{"formula": "Li2BaSrSb2", "sg": "P-3m1", "xc": "PET-MAD-S 1.6+D3(BJ) (machine-learned potential)", "polycrystalline shear modulus in the Voigt-Reuss-Hill approximation [GPa]": 25.64, "Hill-averaged Young's modulus [GPa]": 61.34, "elastic stiffness coefficient c11 [GPa]": 76.95, "elastic stiffness coefficient c12 [GPa]": 13.79, "elastic stiffness coefficient c13 [GPa]": 21.71, "elastic stiffness coefficient c33 [GPa]": 42.58}
{"formula": "ordered Hf0.8Zr0.2Se2", "sg": "C2/m", "xc": "PET-OMAD-S+D3(BJ) (machine-learned potential)", "polycrystalline shear modulus in the Voigt-Reuss-Hill approximation [GPa]": 32.57, "Hill-averaged Young's modulus [GPa]": 78.08, "ν_VRH": 0.199}
{"formula": "ordered In0.5Ga0.5Se", "sg": "P-1", "xc": "r²SCAN", "polycrystalline shear modulus in the Voigt-Reuss-Hill approximation [GPa]": 10.84, "Hill-averaged Young's modulus [GPa]": 26.98, "maximum zone-centre vibrational frequency of the computational cell [1/cm]": 282.6, "ν_VRH": 0.244, "polycrystalline longitudinal sound velocity [km/s]": 2.502, "shear sound speed (polycrystalline) [km/s]": 1.456}
{"formula": "CdAl4As4Se", "sg": "R3m", "xc": "GGA-PBEsol", "polycrystalline shear modulus in the Voigt-Reuss-Hill approximation [GPa]": 33.30, "Hill-averaged Young's modulus [GPa]": 85.86, "elastic stiffness coefficient c11 [GPa]": 118.2, "elastic stiffness coefficient c12 [GPa]": 43.97, "elastic stiffness coefficient c13 [GPa]": 38.65}
{"formula": "Hf2PtS4Se2", "sg": "P3m1", "xc": "PET-OMat-S+D3(BJ) (machine-learned potential)", "polycrystalline shear modulus in the Voigt-Reuss-Hill approximation [GPa]": 29.43, "Hill-averaged Young's modulus [GPa]": 72.02, "elastic stiffness coefficient c11 [GPa]": 143.5, "elastic stiffness coefficient c12 [GPa]": 33.63, "elastic stiffness coefficient c13 [GPa]": 16.18, "elastic stiffness coefficient c33 [GPa]": 42.66}
{"formula": "Ba2Ti3Se8", "sg": "C2/m", "xc": "GGA-PBEsol", "polycrystalline shear modulus in the Voigt-Reuss-Hill approximation [GPa]": 9.81, "Hill-averaged Young's modulus [GPa]": 27.37, "ν_VRH": 0.395, "polycrystalline longitudinal sound velocity [km/s]": 3.397, "shear sound speed (polycrystalline) [km/s]": 1.414}
{"formula": "CaSrZnBi2", "sg": "Cmc21", "xc": "PET-OMat-S+D3(BJ) (machine-learned potential)", "polycrystalline shear modulus in the Voigt-Reuss-Hill approximation [GPa]": 18.14, "Hill-averaged Young's modulus [GPa]": 46.20, "maximum zone-centre vibrational frequency of the computational cell [1/cm]": 173.3, "ν_VRH": 0.273, "polycrystalline longitudinal sound velocity [km/s]": 2.996, "shear sound speed (polycrystalline) [km/s]": 1.673}
{"formula": "TaMoNiAl", "sg": "F-43m", "xc": "HISS", "polycrystalline shear modulus in the Voigt-Reuss-Hill approximation [GPa]": 106.9, "Hill-averaged Young's modulus [GPa]": 274.0, "elastic stiffness coefficient c11 [GPa]": 359.1, "elastic stiffness coefficient c12 [GPa]": 134.0, "elastic stiffness coefficient c44 [GPa]": 103.3, "ν_VRH": 0.281}
{"formula": "K2AcBiTe4", "sg": "P2/m", "xc": "MACE-MPA-0 (machine-learned potential)", "polycrystalline shear modulus in the Voigt-Reuss-Hill approximation [GPa]": 12.86, "Hill-averaged Young's modulus [GPa]": 32.68, "ν_VRH": 0.271, "polycrystalline longitudinal sound velocity [km/s]": 2.768, "shear sound speed (polycrystalline) [km/s]": 1.552, "Debye temperature from elastic wave velocities [K]": 150.6}
{"formula": "ordered Cd0.75Zn0.25S0.75Te0.25", "sg": "Pm", "xc": "r²SCAN", "polycrystalline shear modulus in the Voigt-Reuss-Hill approximation [GPa]": 18.77, "Hill-averaged Young's modulus [GPa]": 50.85, "ν_VRH": 0.354, "polycrystalline longitudinal sound velocity [km/s]": 4.074, "shear sound speed (polycrystalline) [km/s]": 1.936, "Debye temperature from elastic wave velocities [K]": 219.0}
{"formula": "CuHg2InSe4", "sg": "Cm", "xc": "GGA-PBEsol", "polycrystalline shear modulus in the Voigt-Reuss-Hill approximation [GPa]": 17.01, "Hill-averaged Young's modulus [GPa]": 46.10, "ν_VRH": 0.355, "polycrystalline longitudinal sound velocity [km/s]": 3.274, "shear sound speed (polycrystalline) [km/s]": 1.551, "Debye temperature from elastic wave velocities [K]": 174.7}
{"formula": "TaMoCo5Pt", "sg": "Amm2", "xc": "EAM (force field)", "remark": "doubtful: it relaxed to a cell whose proportions differ from the given one's by over 8%", "polycrystalline shear modulus in the Voigt-Reuss-Hill approximation [GPa]": 45.94, "Hill-averaged Young's modulus [GPa]": 126.4, "ν_VRH": 0.376}
{"formula": "Ni4Cu5", "sg": "I4/mmm", "xc": "MEAM (force field)", "polycrystalline shear modulus in the Voigt-Reuss-Hill approximation [GPa]": 68.50, "Hill-averaged Young's modulus [GPa]": 180.1, "elastic stiffness coefficient c11 [GPa]": 276.3, "elastic stiffness coefficient c12 [GPa]": 73.92, "elastic stiffness coefficient c13 [GPa]": 136.4, "elastic stiffness coefficient c33 [GPa]": 212.0}
{"formula": "ordered Mo0.5W0.5Rh3Al2", "sg": "I4/mmm", "xc": "PET-OMat-S (machine-learned potential)", "polycrystalline shear modulus in the Voigt-Reuss-Hill approximation [GPa]": 124.2, "Hill-averaged Young's modulus [GPa]": 313.5, "maximum zone-centre vibrational frequency of the computational cell [1/cm]": 367.3, "mixing energy relative to WRh3Al2 and MoRh3Al2 in the P4/mmm structure [meV atom⁻¹]": -1.717, "ν_VRH": 0.262, "polycrystalline longitudinal sound velocity [km/s]": 6.207}
{"formula": "Hf2Ni2AlSb", "sg": "I-42d", "xc": "r²SCAN", "polycrystalline shear modulus in the Voigt-Reuss-Hill approximation [GPa]": 87.52, "Hill-averaged Young's modulus [GPa]": 217.1, "elastic stiffness coefficient c11 [GPa]": 267.8, "elastic stiffness coefficient c12 [GPa]": 77.56, "elastic stiffness coefficient c13 [GPa]": 75.31, "elastic stiffness coefficient c33 [GPa]": 261.4}
{"formula": "ordered MgPb3Te2.5S0.5Se", "sg": "P1", "xc": "MACE-MPA-0 (machine-learned potential)", "polycrystalline shear modulus in the Voigt-Reuss-Hill approximation [GPa]": 15.61, "Hill-averaged Young's modulus [GPa]": 39.16, "maximum zone-centre vibrational frequency of the computational cell [1/cm]": 236.0, "mixing energy relative to MgPb3S3Se and MgPb3Te3Se in the Cm structure [meV atom⁻¹]": 2.882, "ν_VRH": 0.254, "polycrystalline longitudinal sound velocity [km/s]": 2.611}
{"formula": "In2GaP2Sb", "sg": "Imm2", "xc": "PET-OMat-S (machine-learned potential)", "polycrystalline shear modulus in the Voigt-Reuss-Hill approximation [GPa]": 30.70, "Hill-averaged Young's modulus [GPa]": 77.23, "ν_VRH": 0.258, "empirically estimated Vickers hardness [GPa]": 4.635, "polycrystalline longitudinal sound velocity [km/s]": 4.392, "shear sound speed (polycrystalline) [km/s]": 2.508}
{"formula": "ZrNbV4Ir2", "sg": "Pm", "xc": "PET-MAD-S 1.6 (machine-learned potential)", "polycrystalline shear modulus in the Voigt-Reuss-Hill approximation [GPa]": 85.21, "Hill-averaged Young's modulus [GPa]": 221.5, "maximum zone-centre vibrational frequency of the computational cell [1/cm]": 325.6, "mixing energy relative to ZrNb5Ir2 and ZrV5Ir2 in the P-4m2 structure [meV atom⁻¹]": 17.43, "ν_VRH": 0.300, "polycrystalline longitudinal sound velocity [km/s]": 5.325}
{"formula": "MgGeSbAs", "sg": "I212121", "xc": "PET-OMat-S+D3(BJ) (machine-learned potential)", "polycrystalline shear modulus in the Voigt-Reuss-Hill approximation [GPa]": 19.36, "Hill-averaged Young's modulus [GPa]": 51.21, "maximum zone-centre vibrational frequency of the computational cell [1/cm]": 283.0, "mixing energy relative to MgGeAs2 and MgGeSb2 in the I-42d structure [meV atom⁻¹]": 16.71, "ν_VRH": 0.322, "polycrystalline longitudinal sound velocity [km/s]": 4.091}
{"formula": "galena (PbS)", "sg": "Fm-3m", "xc": "HSE", "polycrystalline shear modulus in the Voigt-Reuss-Hill approximation [GPa]": 32.87, "Hill-averaged Young's modulus [GPa]": 82.78, "elastic stiffness coefficient c11 [GPa]": 135.9, "elastic stiffness coefficient c12 [GPa]": 18.00, "elastic stiffness coefficient c44 [GPa]": 21.77, "ν_VRH": 0.259, "observed": "shear modulus 31.9 GPa (295 K, Voigt-Reuss-Hill average of measured elastic constants), Young's modulus 70.2 GPa (rock salt, ultrasonic sound velocity), C11 127 GPa (rock salt, 300 K), C12 29.8 GPa (cubic), C44 25 GPa (single crystal), Poisson's ratio 0.276 (isotropic average of measured elastic constants)"}
{"formula": "Ba3In2As4", "sg": "C2/m", "xc": "PET-MAD-S 1.6 (machine-learned potential)", "polycrystalline shear modulus in the Voigt-Reuss-Hill approximation [GPa]": 15.46, "Hill-averaged Young's modulus [GPa]": 40.00, "ν_VRH": 0.294, "polycrystalline longitudinal sound velocity [km/s]": 3.116, "shear sound speed (polycrystalline) [km/s]": 1.684, "Debye temperature from elastic wave velocities [K]": 176.5}
{"formula": "Ca3PdAl3Ge2", "sg": "P-62m", "xc": "PET-OMAD-S (machine-learned potential)", "polycrystalline shear modulus in the Voigt-Reuss-Hill approximation [GPa]": 54.11, "Hill-averaged Young's modulus [GPa]": 129.2, "elastic stiffness coefficient c11 [GPa]": 131.3, "elastic stiffness coefficient c12 [GPa]": 31.20, "elastic stiffness coefficient c13 [GPa]": 44.38, "elastic stiffness coefficient c33 [GPa]": 132.1}
{"formula": "La2PTe", "sg": "Pmmn", "xc": "PET-OMAD-S (machine-learned potential)", "polycrystalline shear modulus in the Voigt-Reuss-Hill approximation [GPa]": 25.94, "Hill-averaged Young's modulus [GPa]": 68.43, "maximum zone-centre vibrational frequency of the computational cell [1/cm]": 242.7, "ν_VRH": 0.319, "polycrystalline longitudinal sound velocity [km/s]": 4.006, "shear sound speed (polycrystalline) [km/s]": 2.066}
{"formula": "ScInTe2", "sg": "R-3m", "xc": "PET-MAD-S 1.6 (machine-learned potential)", "polycrystalline shear modulus in the Voigt-Reuss-Hill approximation [GPa]": 24.75, "Hill-averaged Young's modulus [GPa]": 60.09, "elastic stiffness coefficient c11 [GPa]": 67.40, "elastic stiffness coefficient c12 [GPa]": 15.83, "elastic stiffness coefficient c13 [GPa]": 22.69, "elastic stiffness coefficient c33 [GPa]": 57.70}
{"formula": "Rb3NbS2Te2", "sg": "Fmm2", "xc": "PET-OMat-S (machine-learned potential)", "polycrystalline shear modulus in the Voigt-Reuss-Hill approximation [GPa]": 5.19, "Hill-averaged Young's modulus [GPa]": 13.57, "maximum zone-centre vibrational frequency of the computational cell [1/cm]": 432.8, "ν_VRH": 0.306, "polycrystalline longitudinal sound velocity [km/s]": 2.330, "shear sound speed (polycrystalline) [km/s]": 1.231}
{"formula": "LaScRu2O6", "sg": "R3", "xc": "MACE-MPA-0 (machine-learned potential)", "polycrystalline shear modulus in the Voigt-Reuss-Hill approximation [GPa]": 44.70, "Hill-averaged Young's modulus [GPa]": 121.9, "elastic stiffness coefficient c11 [GPa]": 202.5, "elastic stiffness coefficient c12 [GPa]": 123.0, "elastic stiffness coefficient c13 [GPa]": 120.6, "elastic stiffness coefficient c33 [GPa]": 204.7}
{"formula": "SrCu2SiS4", "sg": "I-42m", "xc": "PET-OMat-S (machine-learned potential)", "polycrystalline shear modulus in the Voigt-Reuss-Hill approximation [GPa]": 19.39, "Hill-averaged Young's modulus [GPa]": 52.22, "elastic stiffness coefficient c11 [GPa]": 103.1, "elastic stiffness coefficient c12 [GPa]": 67.04, "elastic stiffness coefficient c13 [GPa]": 51.75, "elastic stiffness coefficient c33 [GPa]": 47.80}
{"formula": "LaBiO3", "sg": "P21/c", "xc": "r²SCAN", "polycrystalline shear modulus in the Voigt-Reuss-Hill approximation [GPa]": 17.32, "Hill-averaged Young's modulus [GPa]": 46.92, "ν_VRH": 0.354, "polycrystalline longitudinal sound velocity [km/s]": 3.161, "shear sound speed (polycrystalline) [km/s]": 1.501}
{"formula": "GaSnBi", "sg": "Cm", "xc": "SevenNet-l3i5 (machine-learned potential)", "remark": "doubtful: it relaxed to a cell whose proportions differ from the given one's by over 8%", "polycrystalline shear modulus in the Voigt-Reuss-Hill approximation [GPa]": 2.95, "Hill-averaged Young's modulus [GPa]": 8.65, "ν_VRH": 0.465, "polycrystalline longitudinal sound velocity [km/s]": 2.342, "shear sound speed (polycrystalline) [km/s]": 0.600, "Debye temperature from elastic wave velocities [K]": 68.15}
{"formula": "Ta3Nb5Si6", "sg": "Amm2", "xc": "SevenNet-l3i5 (machine-learned potential)", "polycrystalline shear modulus in the Voigt-Reuss-Hill approximation [GPa]": 35.81, "Hill-averaged Young's modulus [GPa]": 100.7, "maximum zone-centre vibrational frequency of the computational cell [1/cm]": 370.0, "mixing energy relative to Nb4Si3 and Ta4Si3 in the I4/mmm structure [meV atom⁻¹]": -1.839, "ν_VRH": 0.407, "polycrystalline longitudinal sound velocity [km/s]": 5.135}
{"formula": "Ti2Al3", "sg": "P4/m", "xc": "EAM (force field)", "polycrystalline shear modulus in the Voigt-Reuss-Hill approximation [GPa]": 63.00, "Hill-averaged Young's modulus [GPa]": 163.4, "elastic stiffness coefficient c11 [GPa]": 205.0, "elastic stiffness coefficient c12 [GPa]": 92.04, "elastic stiffness coefficient c13 [GPa]": 105.6, "elastic stiffness coefficient c33 [GPa]": 188.2}
{"formula": "CaMg3O8", "sg": "R-3", "xc": "SevenNet-l3i5 (machine-learned potential)", "polycrystalline shear modulus in the Voigt-Reuss-Hill approximation [GPa]": 55.56, "Hill-averaged Young's modulus [GPa]": 141.4, "maximum zone-centre vibrational frequency of the computational cell [1/cm]": 946.4, "mixing energy relative to MgO2 and CaO2 in the Pa-3 structure [meV atom⁻¹]": -5.519, "ν_VRH": 0.273, "polycrystalline longitudinal sound velocity [km/s]": 7.509}